First-principles data

According to PET-MAD-S 1.6 (machine-learned potential), HfGe2SiO8 [Immm] has a bulk modulus B<sub>0</sub> of 234 GPa.

According to PET-OMat-S (machine-learned potential), AgHgClBr [P3m1] has a bulk modulus B<sub>0</sub> of 19 GPa.

According to r²SCAN+D3(BJ), AlB5N5P [P3m1] has an a-axis lattice constant of 2.570 angstrom, a c lattice constant of 20.96 angstrom, a density of 2.522 g/cm³ and a mean NN distance of 1.622 angstrom.

According to DFT-PBE, FeCoF<sub>4</sub> [Cmmm, #65] (-1.6% axial strain in the [010] direction) (remark: doubtful) has an a-axis lattice constant of 6.680 angstrom, a c lattice constant of 3.277 angstrom, a mean NN distance of 2.013 angstrom, a shortest center-to-vertex distance in the Fe coordination polyhedron of 2.010 angstrom and a maximum first-shell Fe–neighbour separation r<sub>max</sub> of 2.107 angstrom.

At the DFT-PBE level, wurtzite GaSb (remark: doubtful) shows a Hill-averaged shear modulus G<sub>H</sub> of 26.74 GPa, a VRH Young's modulus of 67.21 GPa, a c<sub>11</sub> of 83.91 GPa, a c<sub>12</sub> of 34.04 GPa, a c<sub>13</sub> of 18.88 GPa and a c<sub>33</sub> of 103.1 GPa. Experimentally, GaSb (phase not stated) has a shear modulus of 34.2 GPa (isotropic average). Experimentally, GaSb (sphalerite, F-43m) has a Young's modulus of 76 GPa.

According to EAM (force field), Ti3CuAl2 [P2/m] has a mean atomic volume of 16.5 A^3/atom.

According to r²SCAN+rVV10, Sn<sub>5</sub>MgS<sub>6</sub> [P4mm, #99] has a density of 4.488 g/cm³, a mean NN distance of 2.645 angstrom, an a-axis lattice constant of 4.865 angstrom, a c lattice constant of 12.67 angstrom and a mean S-site bond distance (CN = 4) of 2.675 angstrom.

According to AM05, ordered Mo<sub>0.5</sub>W<sub>0.5</sub>S<sub>3</sub> [P4mm, #99] has a near-Fermi-level density of states (DOS, window half-width ≈ 0.2 eV) of 0.251 states/eV per atom.

According to DFT-PBE, BiAlO3 [Pmm2] has a maximum first-shell O–neighbour separation r<sub>max</sub> of 2.215 angstrom.

According to r²SCAN+D3(BJ)-ATM, SrCaTi<sub>2</sub>O<sub>6</sub> [I-42m, #121] (under biaxial strain of -3.6% in the (001) plane, other dimensions fixed) has a theoretical band-gap energy of 2.86 eV.

According to PET-OMat-S (machine-learned potential), TiRuP [P-62m, #189] has a ΔH<sub>f</sub> of -1.02 eV/atom.

At the DFT-PBE level, FePO<sub>4</sub> [Cmcm, #63] (-2% biaxial strain parallel to (001)) shows a largest on-site spin moment of 4.001 μ_B, a strain energy per atom of 7.157 meV atom⁻¹ and a mean in-plane stress σ<sub>∥</sub> (positive = tensile) of -4.820 GPa. As measured, FePO4 (Pnma) has an ordered moment of 4.15 μB (for Fe, at 2 K, by neutron diffraction, on a powder).

According to DFT-PBEsol, ordered Cd<sub>0.25</sub>Zn<sub>0.75</sub>S [Pm, #6] has a mean S-site bond distance (CN = 4) of 2.376 angstrom.

According to GFN1-xTB (tight binding), α-Si<sub>3</sub>N<sub>4</sub> [P31c, #159] (under 1.5 GPa) has a mean atomic volume of 11.3 A^3/atom. In the lab, Si3N4 (P31c) at ambient pressure shows a volume of 10.49 Å³/atom (diffraction).

According to revPBE, NbAl<sub>2</sub> [Fm-3m, #225] has a mean atomic volume of 20.7 A^3/atom.

At the DFT-PBE level, CdInAlO<sub>4</sub> [Imma, #74] (+1.2% biaxial strain parallel to (001)) shows a mean atomic volume of 12.7 A^3/atom.

At the SCAN level, Hf<sub>2</sub>RuVO<sub>8</sub> [Cmm2, #35] (remark: doubtful: it includes the strain energy of another functional's geometry) shows a ΔH<sub>f</sub> of -2.86 eV/atom.

At the DFT-PBE level, Ta6Mo [C2/m] (+3% uniaxial strain along [010], other dimensions held) shows a theoretical band-gap energy of 0.00 eV.

At the DFT-r2SCAN level, Ca2TiVO6 [P4/mmm] (at 1.5 GPa) (remark: doubtful) shows an electronic DOS g(E<sub>F</sub>) of 0.186 states/eV per atom and a largest on-site spin moment of 0.737 μ_B.

At the DFT-PBEsol level, CsPbBr2I [Amm2] (+3% uniaxial strain along [100], other dimensions held) shows an electron effective mass m* of 0.20 m_e.

At the DFT-PBE level, HfZrMo<sub>4</sub>N<sub>6</sub> [P3m1, #156] (+0.8% biaxial strain parallel to (0001)) shows a mean atomic volume of 10.9 A^3/atom.

At the DFT-PBEsol level, rock salt InP [Fm-3m, #225] shows a near-Fermi-level density of states (DOS, window half-width ≈ 0.2 eV) of 0.528 states/eV per atom, a mean Fermi speed of 7.472 10⁵ m/s, a Hill-averaged shear modulus G<sub>H</sub> of 40.92 GPa, a VRH Young's modulus of 105.9 GPa, a c<sub>11</sub> of 173.6 GPa and a c<sub>12</sub> of 41.96 GPa. In experiments on InP (F-43m), the shear modulus is 33 GPa. In experiments on InP (zincblende, F-43m), the Young's modulus is 92 GPa (single crystal, 300 K, any direction within (111) plane, derived from measured elastic constants, ultrasound velocity).

At the DFT-PBE level, Zn2SiO4 [I4/mmm] (remark: without LO-TO splitting) shows a maximum zone-center phonon frequency (no LO-TO splitting) of 809 cm⁻¹.

According to rev-vdW-DF2, Ta<sub>5</sub>VN<sub>6</sub> [P-6, #174] (uniaxial strain ∥ [1-100]: +1%, transverse dimensions constant) has a theoretical band-gap energy of 0.00 eV.

At the DFT (LDA) level, ordered CdS<sub>0.5</sub>Se<sub>0.5</sub> [R-3m, #166] shows a theoretical band-gap energy of 0.00 eV.

According to DFT-PBE, delafossite LaCuO<sub>2</sub> has a mean atomic volume of 18.4 A^3/atom. Experiment gives it a volume of 18.10 Å³/atom (diffraction).

At the r²SCAN+rVV10 level, α-PbO [P4/nmm, #129] shows a hole eff. mass (directional harmonic avg.) of 2.215 m_e.

At the DFT-PBE level, GaAl<sub>2</sub>Sb<sub>3</sub> [Imm2, #44] shows a maximum first-shell Ga–neighbour separation r<sub>max</sub> of 2.695 angstrom.

According to DFT-r2SCAN, Li<sub>4</sub>NH [I4<sub>1</sub>/a, #88] (remark: without LO-TO splitting) has a maximum zone-center phonon frequency (no LO-TO splitting) of 904 cm⁻¹. Experiment gives it a highest zone-centre phonon of 775 cm⁻¹ (powder, Raman spectroscopy).

According to MACE-MPA-0 (machine-learned potential), Ti<sub>2</sub>TaNbCo<sub>8</sub> [R3m, #160] has a frequency of the lowest Γ-point optical mode (negative values denote imaginary frequencies) of 71.12 cm⁻¹.

According to WC, FePb<sub>2</sub>TaO<sub>6</sub> [Fm-3m, #225] (remark: not the ground state) has a largest on-site spin moment of 4.023 μ_B. In experiments on FePb2TaO6 (alloy, R3m), the ordered moment is 3.08 μB (for Fe, 10 K, neutron powder diffraction).

At the PBE0@PBE level, ReO3-type WO<sub>3</sub> (uniaxial strain ∥ [001]: +1.6%, transverse dimensions constant) shows a theoretical direct gap E<sub>g</sub>,dir of 3.757 eV. As measured, unstrained WO3 (P21/c) has a smallest direct gap of 3.5 eV (direct optical gap, photoelectrochemical).